Benchmark for PbMoO3(SeO3) (P-1)

Volume: lab: 14.53 Å³/atom (200 K, diffraction) | calculated: r²SCAN 14.75 Å³/atom